First-principles data

When MoSeTe (Pm) is calculated with DFT (LDA), the calculated minimum direct band gap is 1.148 eV.

We ran HISS on Zn2HgTe3 (I212121) and found that its calculated minimum direct band gap is 1.018 eV.

We ran DFT (LDA) on zinc-blende SiGe (F-43m) (+2.25% uniaxial strain along [110], other dimensions held) and found that its calculated minimum direct band gap is 1.131 eV.

We ran HSE06+D3(BJ) on InSbSe₃ (Cmc2₁, No. 36) (under uniaxial strain of -3% in the [100] direction) and found that its calculated minimum direct band gap is 1.554 eV. In the lab, unstrained InSbSe3 (Pnma) shows a band gap of 0.92 eV (optical measurement).

We ran hybrid DFT (HSE06) on B₅P₃Sb₂ (R3m, No. 160) and found that its calculated minimum direct band gap is 1.897 eV.

When ZrRb₂Cl₆ (R-3, No. 148) is calculated with HISS+SOC, the calculated minimum direct band gap is 5.600 eV.

We ran DSH on Ti₂HfGeO₈ (Immm, No. 71) and found that its calculated minimum direct band gap is 4.410 eV.

When wurtzite BP (P63mc) (+1.6% uniaxial strain along [11-20], other dimensions held) is calculated with CAM-B3LYP, the calculated minimum direct band gap is 6.459 eV, the E(ε) − E(0) is 3.759 meV atom⁻¹ and the stress along the uniaxial loading direction (positive for tension) is 6.785 GPa. In experiments on BP (F-43m), the smallest direct gap is 4.25 eV (film, photo- and electroreflectance).

We ran hybrid DFT (HSE06) on Rb2AuAs (Cmcm) and found that its calculated minimum direct band gap is 1.565 eV, its harmonic average of the effective mass of holes over crystal directions is 1.395 m₀, its Voigt–Reuss–Hill shear modulus is 7.54 GPa, its Young's modulus (Voigt–Reuss–Hill average) is 19.89 GPa, its ν (Hill average) is 0.320 and its longitudinal wave velocity of the polycrystalline aggregate is 2.282 km/s.

We ran WC on ordered BeZnS₁.₅Se₀.₅ (Pm, No. 6) and found that its calculated minimum direct band gap is 2.458 eV.

When Al6PAs5 (P-4m2) (at 4 GPa) is calculated with M06-2X, the calculated minimum direct band gap is 4.104 eV.

We ran DD-RSH-CAM+SOC on ordered Ga₀.₆Al₀.₄P₀.₄Sb₀.₆ (R3m, No. 160) and found that its calculated minimum direct band gap is 0.514 eV.

We ran mTASK on HfPtSe3Te (P3m1) (+1.5% biaxial strain in the (0001) plane) and found that its calculated minimum direct band gap is 1.107 eV.

When InLiMg₂S₄ (I-42m, No. 121) is calculated with LDA+SOC, the calculated minimum direct band gap is 2.487 eV.

When ordered In₀.₅Ga₀.₅S (P2₁/m, No. 11) ((010)-plane biaxial strain: +2.4%) is calculated with DFT (r2SCAN), the calculated minimum direct band gap is 1.634 eV.

We ran DD-PBE0 on CaSnO3 (Pnma) and found that its calculated minimum direct band gap is 5.068 eV.

When GeSbSe3 (R-3) (+0.5% uniaxial strain along [1-100]) is calculated with r2SCAN+D3(BJ), the calculated minimum direct band gap is 0.347 eV.

We ran HSE06+D3(BJ) on ZnLiCl₃ (Cmc2₁, No. 36) and found that its calculated minimum direct band gap is 5.867 eV.

We ran N12-SX on SO₂ (P1, No. 1) and found that its calculated minimum direct band gap is 4.950 eV.

We ran DFT (r2SCAN) on B₇P₂Bi₃Sb₂ (R3m, No. 160) (pressurized to 2.5 GPa) and found that its calculated minimum direct band gap is 0.266 eV.

We ran DD-r2SCANH on BiCa₂K₂As (P4mm, No. 99) and found that its calculated minimum direct band gap is 2.237 eV.

We ran RS-DDH on MgLa2HfO6 (R3) and found that its calculated minimum direct band gap is 7.018 eV.

We ran DFT (LDA) on In2GaAl3Sb6 (P31m) and found that its calculated minimum direct band gap is 0.265 eV.

When ZnS (R3m, No. 160) is calculated with SCAN+rVV10, the calculated minimum direct band gap is 2.567 eV. Measurements on ZnS (sphalerite, F-43m) find a band gap of 3.6 eV.

We ran hybrid DFT (HSE06) on ordered Mg₀.₂₅Zn₀.₇₅O (Cmmm, No. 65) (under uniaxial strain of -3.6% in the [100] direction) and found that its calculated minimum direct band gap is 3.193 eV. Experimentally, Mg0.25Zn0.75O (alloy, wurtzite, P63mc) has a band gap of 3.8 eV (film, 300 K, optical absorption).

We ran MS1 on SbF₃ (Ama2, No. 40) and found that its calculated minimum direct band gap is 5.075 eV.

When Al6P5Sb (P3m1) is calculated with revM11, the calculated minimum direct band gap is 5.622 eV.

We ran RS-DDH+SOC on SnCuLiMgS₄ (I-4, No. 82) (+3% equibiaxial strain in (001), other strain components zero) and found that its calculated minimum direct band gap is 2.311 eV.

When SnTiS₄ (P-3m1, No. 164) is calculated with SOGGA11-X, the calculated minimum direct band gap is 3.036 eV.

We ran revTPSS on ZrS₂ (P2₁/m, No. 11) and found that its calculated minimum direct band gap is 1.298 eV.

We ran hybrid DFT (HSE06) on Ga4PAs2Sb (I-4) and found that its calculated minimum direct band gap is 1.227 eV.

We ran hybrid DFT (HSE06) on Cs₃PO₂S₂ (Imm2, No. 44) and found that its calculated minimum direct band gap is 4.220 eV.